Calculations on Ga4AlAsPSb3 (Cm) with HSE06@PBE yield a calculated smallest direct gap of 0.816 eV.
In experiments on unstrained ZrTiO4 (alloy, Pbcn), the band gap is 3.65 eV (diffuse reflectance at room temperature). Calculations on ZrTiO4 (I-4m2) (-2% biaxial strain in the (001) plane) with PBE yield a calculated smallest direct gap of 2.617 eV.
In experiments on unstrained InAs (F-43m), the band gap is 0.36 eV. With HSE06, we obtain for zinc blende InAs (F-43m) (-3% (001) biaxial strain, out-of-plane dimension fixed) a calculated smallest direct gap of 0.751 eV.
With HSE06@PBE, we obtain for double perovskite Sr2AlSbO6 (+2.25% uniaxial deformation along [110], cell otherwise fixed) a calculated smallest direct gap of 3.349 eV.
Calculations on Pt2TlS3 (P-3m1) (+1.5% biaxial strain in the (0001) plane) with HSE06@PBE yield a calculated smallest direct gap of 1.586 eV.
With optB88-vdW, we obtain for HfPtS4 (hafnium platinum sulfide) (P2/m) a calculated smallest direct gap of 0.848 eV.
As measured, unstrained GaP0.4As0.6 (alloy, F-43m) has a band gap of 1.91 eV (300 K). With revTPSS, we obtain for ordered GaP0.4As0.6 (I-4m2) (-1% uniaxial deformation along [100]) a calculated smallest direct gap of 0.814 eV.
Calculations on B3AlN4 (P3m1) with GW (G₀W₀@PBE) yield a calculated smallest direct gap of 6.647 eV.
Calculations on CuSbCl4 (C2/m) with B3PW91 yield a calculated smallest direct gap of 1.919 eV.
Measurements on Sc2O3 (Ia-3) at ambient pressure find a band gap of 6.3 eV. Calculations on Sc2O3 (R-3) (at 4 GPa) with r2SCAN yield a calculated smallest direct gap of 4.733 eV.
Calculations on LaAl2ScO6 (lanthanum aluminum scandium oxide) (P3m1) with HSEsol yield a calculated smallest direct gap of 4.366 eV.
Experimentally, AlN (F-43m) has a smallest direct gap of 5.93 eV (film, spectroscopic ellipsometry). With GW (G₀W₀@PBE), we obtain for AlN (aluminum nitride) (P-6m2) a calculated smallest direct gap of 2.525 eV.
Calculations on CdHgZn2S4 (cadmium mercury zinc sulfide) (P3m1) ((0001)-plane biaxial strain: -2%) with HSE06@PBE yield a calculated smallest direct gap of 1.592 eV.
Calculations on ordered Hf0.5Zr0.5O2 (P-4m2) ((001)-plane biaxial strain: +1.2%) with GW (G₀W₀@PBE) yield a calculated smallest direct gap of 5.694 eV.
Calculations on Cs2PdF6 (cesium palladium fluoride) (Fm-3m) (+2% uniaxial deformation along [111], cell otherwise fixed) with HSE06@PBE yield a calculated smallest direct gap of 4.594 eV.
With HSE06@PBE, we obtain for SnSi5C6 (P3m1) (5 GPa) a calculated smallest direct gap of 3.515 eV.
With HSE06@PBE, we obtain for Sn2Ge3SiN8 (Cm) ((001)-plane biaxial strain: +1.5%) a calculated smallest direct gap of 2.156 eV.
In the lab, MgSiN2 (Pna21) shows a smallest direct gap of 6.35 eV (film, optical transmittance). With GW (G₀W₀@PBE), we obtain for MgSiN2 (R3m) ((0001)-plane biaxial strain: +3%) a calculated smallest direct gap of 2.594 eV.
Calculations on Al4P2BiSb (Pmm2) (+2.4% uniaxial deformation along [010]) with rSCAN yield a calculated smallest direct gap of 0.476 eV.
With r2SCAN, we obtain for In2AlPAs2 (Imm2) ([010]–[001] shear strain: +4.5%) a calculated smallest direct gap of 0.999 eV.
With optB88-vdW, we obtain for Sn2AsF (Pmn21) (in the unit cell of Sn2PF) a calculated smallest direct gap of 0.879 eV.
In experiments on WSe2 (P63/mmc), the smallest direct gap is 1.62 eV (spectroscopic ellipsometry). With LDA, we obtain for 2H-WSe2 a calculated smallest direct gap of 1.549 eV.
With rVV10, we obtain for PbTiO3 (lead titanium oxide) (P4mm) a calculated smallest direct gap of 2.625 eV.
Calculations on Cs2O6IBr (Cm) ((001)-plane biaxial strain: -2%) with PBE0@PBE yield a calculated smallest direct gap of 5.045 eV.
With HSE06, we obtain for ordered Hf0.5Ti0.5O2 (P21212) a calculated smallest direct gap of 4.298 eV.
With PBE+D3, we obtain for AlBN2 (P-6m2) (0.5 GPa) a calculated smallest direct gap of 2.314 eV.
In experiments on TiO2 (anatase, I41/amd), the smallest direct gap is 3.5 eV. With PBE, we obtain for fluorite TiO2 (Fm-3m) a calculated smallest direct gap of 1.776 eV.
Calculations on K2SeO (P63mc) (-1.6% uniaxial deformation along [0001]) with r2SCAN+D4 yield a calculated smallest direct gap of 1.407 eV.
Calculations on a 2D slab of CaCdCl4 (calcium cadmium chloride) (ε_yy = +3%, other strain components zero, y in-plane and ⊥ shortest lattice vector) with PBE yield a calculated smallest direct gap of 4.030 eV.
Calculations on S (P3221) with HSE06 yield a calculated smallest direct gap of 3.692 eV.
With LDA, we obtain for Ge4SSeTe2 (Pm) ((001)-plane biaxial strain: -2%) a calculated smallest direct gap of 0.441 eV.
Calculations on BAlP2 (P-4m2) with HSE06 yield a calculated smallest direct gap of 1.550 eV.